Calculated properties

When a N_C center (site 3 of 3) in Sn₅SiC₆ [P31m, trigonal] (1 of 18 replaced) is calculated with r2SCAN, the calculated largest spacing between adjacent energy levels near the Fermi level is 1.351 eV and the calculated ε(lowest unoccupied) − ε(highest occupied) is 0.000 eV. When a two-dimensional crystal of Hf₃ZrSe₈ [C2/m, monoclinic] (N = 2 layers) is calculated with PBE+D3(BJ), the electron affinity is 5.10 eV. We ran r2SCAN on a Sn_Si center in tetragonal tungsten silicide [I4/mmm, tetragonal] (1 of 18 replaced) (remark: doubtful: it includes the strain energy of another functional's geometry) and found that its ΔE_sub is 2.33 eV. We ran PBE on a neutral In_Cd center in CdInGaSe₄ [I4̄, tetragonal] (calculated in a cell of 35 atoms) and found that its average outward displacement of the defect's nearest neighbors is 0.041 Å and its largest atomic shift in the host crystal is 0.044 Å. We ran HSE06@PBE on a neutral V_S center (site 3 of 5) in Mg₄CdS₅ [Cm, monoclinic] (calculated in a cell of 30 atoms) and found that its calculated largest spacing between adjacent energy levels near the Fermi level is 1.984 eV and its calculated ε(lowest unoccupied) − ε(highest occupied) is 1.984 eV. We ran r2SCAN on FeCo₈Se₄S₄ [I4/mmm, tetragonal] (remark: doubtful: it includes the strain energy of another functional's geometry) and found that its mixing energy relative to FeCo₈S₈ and FeCo₈Se₈ in the Fm3̄m structure is 23.31 meV/atom. When K₂AgAuO₄ [P1̄, triclinic] is calculated with SevenNet-l3i5+D3(BJ) (machine-learned potential), the volume per atom is 15.6 Å³ per atom. We ran PBEsol on a neutral V_Ta center in TaTiSi₂ [Cmmm, orthorhombic] (calculated in a cell of 32 atoms) and found that its mean density of states in a window of roughly ±0.4 eV centred on EF is 0.592 states/eV per atom. When Sc2SbAsSe4Te2 [Pm] is calculated with HSE06 (remark: doubtful: it includes the strain energy of another functional's geometry), the mixing energy relative to ScSbSe₂Te and ScAsSe₂Te in the R3m structure is -1.973 meV/atom. We ran PBE+D3(BJ) on Te substituting for I in AuI [P42/ncm] (under +3% of biaxial strain in the (001) plane, 12.5% Te) and found that its lattice parameter a is 4.398 Å, its unit cell dimension c is 13.33 Å, its average of the 2 shortest interatomic distances from the doping site is 2.565 Å and its relative change in volume per atom is -1.098 %. We ran PBEsol on FeCoNi₂(1 1 0) [Pmmm, orthorhombic] (film thickness 4.0 Å) and found that its surface energy per unit area is 2.39 J/m². We ran EAM (force field) on FeCoPt₂(1 1 0) [Pmmm, orthorhombic] (film thickness 6.5 Å) and found that its surface energy per unit area is 2.45 J/m². When NaCl-type scandium monoselenide(0 0 1) (film thickness 13.5 Å) is calculated with PBEsol, the mean density of states in a window of roughly ±0.2 eV centred on EF is 0.585 states/eV per atom. We ran r2SCAN on lithium iron arsenide [P4/nmm, tetragonal] and found that its mean density of states in a window of roughly ±0.2 eV centred on EF is 0.485 states/eV per atom, its near-EF spin polarization is 10.44 % and its maximum local spin moment is 2.270 Bohr magnetons. When a neutral Hᵢ center in Ge₅Si₃ [P3m1, trigonal] (Ge-rich environment, 32 atoms per supercell) is calculated with MS2 (remark: doubtful: it includes the strain energy of another functional's geometry), the formation energy E_f is 1.62 eV. When delta-MoN [P63mc] is calculated with PBEsol, the mean density of states in a window of roughly ±0.4 eV centred on EF is 0.391 states/eV per atom. We ran PET-OMat-S (machine-learned potential) on a Hg_Sb center in a sheet of ScSbSeTe₂ (1 of 7 replaced) and found that its ΔE_sub is 0.05 eV. When a Bi_Sn center in NbSnTe₄ [P2/m, monoclinic] (1 of 4 replaced) is calculated with PBE+D3(BJ), the ΔE_sub is 0.30 eV. We ran PBEsol on LaFeGe₃(1 0 0) [I4mm, tetragonal] (film thickness 8.6 Å) and found that its work function Φ is 3.96 eV. We ran PBEsol on Mn₃Ge(0001) [P6₃/mmc, hexagonal] (film thickness 6.2 Å) (remark: doubtful) and found that its net magnetization is 0.72 Bohr magnetons per atom. We ran HSE06@PBE on SnGeSi₂O₈ [Pm, monoclinic] and found that its calculated E_gap is 4.20 eV. When a neutral V_O center (next to 3 Sn) in HfSnO₄ [Pmn2₁, orthorhombic] (calculated in a cell of 24 atoms) is calculated with HSE06@PBE, the calculated largest spacing between adjacent energy levels near the Fermi level is 1.703 eV and the calculated ε(lowest unoccupied) − ε(highest occupied) is 1.703 eV. We ran PBEsol on Sn₄Ge₃(1 1 0) [C2/m, monoclinic] (film thickness 8.0 Å) and found that its work function Φ is 4.22 eV. When Fe₅CoNi₄(1 1 0) [P2/m, monoclinic] (film thickness 8.5 Å) is calculated with WC, the mean density of states in a window of roughly ±0.2 eV centred on EF is 0.938 states/eV per atom, the near-EF spin polarization is -57.23 % and the maximum local spin moment is 3.098 Bohr magnetons. We ran PBEsol on GeSi₂C₂Sn(0 1 0) [Cm, monoclinic] (film thickness 3.4 Å) and found that its mean NN distance is 1.927 Å, its extent of the slab's atomic coordinates along the surface normal is 3.685 Å and its shortest interatomic distance is 1.769 Å. When a thin (010)-oriented layer of MgZnO₂ (approximately 11 Å in thickness, {10-10}-oriented in the parent hexagonal frame, tin in place of the outermost magnesium) is calculated with PBEsol, the IP is 5.45 eV. When a neutral V_Al center (site 2 of 5) in WMoAl₁₀ [P312, trigonal] (36-atom supercell, elemental reference states) is calculated with PET-OMAD-S (machine-learned potential), the formation energy E_f is 1.56 eV. When Cu6SbAsSe8 [Amm2] is calculated with PBEsol, the formation energy from the elements is -0.14 eV/atom. We ran PBE on a thin (0001)-oriented layer of cobalt metal (roughly 12 Å in thickness, outermost Co sites occupied by Ir) and found that its work function Φ is 5.41 eV. When a Cd_B center in calcite-type gallium orthoborate [R3̄c, rhombohedral] (1 of 8 replaced) is calculated with HSE06, the calculated largest spacing between adjacent energy levels near the Fermi level is 3.638 eV, the calculated ε(lowest unoccupied) − ε(highest occupied) is 0.000 eV, the total magnetization of the cell is 1 Bohr magnetons and the maximum local spin moment is 0.224 Bohr magnetons. When lithium indate(112̄0) [R3̄m, rhombohedral] (film thickness 9.5 Å) is calculated with r2SCAN (remark: doubtful: it includes the strain energy of another functional's geometry), the surface energy per unit area is 1.56 J/m². We ran PBEsol on L12 FeNi3 [Pm-3m] and found that its volume per atom is 10.6 Å³ per atom. When it is measured, the volume is 11.14 Å³/atom (diffraction).